{"compound": "In3GaAsSb3", "space_group": "Cm", "system": "uniaxial [100] strain of -0.75%", "method": "PBEsol", "a-axis length [Å]": 14.63, "cell parameter along the b axis [Å]": 4.468, "length of lattice vector c [Å]": 7.765, "mass density [g/cm^3]": 5.674, "mean nearest-neighbour (NN) spacing [Å]": 2.645, "distance from indium to the closest atom in its first coordination shell [Å]": 2.647}
{"compound": "α-NiS", "space_group": "P63/mmc", "system": "+1.2% biaxial strain in the (11-20) plane", "method": "PET-OMat-S (machine-learned potential)", "lowest q = 0 optical phonon frequency ν_opt (minus sign if imaginary) [cm⁻¹]": 90.63}
{"compound": "wurtzite GaAs", "method": "LAK", "isotropic shear modulus μ (Hill approximation) [GPa]": 47.18, "Hill-averaged Young's modulus [GPa]": 114.2, "second-order elastic constant C11 [GPa]": 136.6, "second-order elastic constant C12 [GPa]": 44.57, "second-order elastic constant C13 [GPa]": 18.09, "measured": "GaAs (F-43m): shear modulus = 48.7 GPa; GaAs (zincblende, F-43m): Young's modulus = 120 GPa"}
{"compound": "MgCdSe2", "space_group": "P3m1", "method": "revPBE", "average volume per atom [Å³ per atom]": 29.0}
{"compound": "ZrMoS4", "space_group": "P-6m2", "system": "-1.6% biaxial strain in the (0001) plane", "method": "PBE+D3(BJ)", "E_strained − E_unstrained [meV/atom]": 7.163, "direction-averaged in-plane stress σip (positive for tension) [GPa]": -3.822}
{"compound": "B3AlN2P2", "space_group": "P3m1", "method": "r²SCAN", "hole effective mass (harmonic mean over directions) [m0]": 0.369}
{"compound": "GaAlO3", "space_group": "R3c", "system": "-1% equibiaxial strain in (0001)", "method": "LDA", "average volume per atom [Å³ per atom]": 8.8}
{"compound": "AgAl", "space_group": "Pmmn", "system": "-1.2% equibiaxial strain in (010)", "method": "PBE", "average volume per atom [Å³ per atom]": 16.7, "measured": "unstrained AgAl (R-3m): volume = 17.18 Å³/atom (diffraction)"}